{"formula": "Al2NP", "sg": "P3m1", "case": "+2% biaxial strain in the (11-20) plane, other dimensions held", "xc": "GGA-PBE", "remark": "without LO-TO splitting", "highest zone-center phonon frequency [cm-1]": 600}
{"formula": "Ge1 Si3", "sg": "P3m1", "xc": "GGA-PBEsol", "remark": "without LO-TO splitting", "highest zone-center phonon frequency [cm-1]": 489, "experiment": "Si0.75Ge0.25 (diamond-type random alloy, Fd-3m): highest zone-centre phonon = 502 cm⁻¹ (film, 300 K, Raman scattering)"}
{"formula": "NbP", "sg": "I41md", "case": "+1.5% biaxial strain in the (100) plane, other dimensions held", "xc": "GGA-PBEsol", "remark": "without LO-TO splitting", "highest zone-center phonon frequency [cm-1]": 377, "experiment": "unstrained NbP (I41md): highest zone-centre phonon = 391 cm⁻¹ (single crystal, Raman at room temperature)"}
{"formula": "HfZrO4", "sg": "R-3m", "case": "at 6 GPa", "xc": "MACE-MPA-0 (machine-learned potential)", "remark": "without LO-TO splitting", "highest zone-center phonon frequency [cm-1]": 593}
{"formula": "Mo1 O6 W1", "sg": "P4/nmm", "xc": "PET-MAD-S 1.6 (machine-learned potential)", "remark": "without LO-TO splitting", "highest zone-center phonon frequency [cm-1]": 1023}
{"formula": "Ba2 O6 Pb1 Ti1", "sg": "Amm2", "xc": "GGA-PBEsol", "remark": "without LO-TO splitting", "highest zone-center phonon frequency [cm-1]": 682}
{"formula": "B3 In1 N4", "sg": "Imm2", "xc": "PBE+D3(BJ)", "remark": "without LO-TO splitting", "highest zone-center phonon frequency [cm-1]": 1637}
{"formula": "S2 W1", "case": "free-standing 2D crystal, +1.5% biaxial strain in its plane", "xc": "Stillinger-Weber (force field)", "remark": "without LO-TO splitting", "highest zone-center phonon frequency [cm-1]": 487}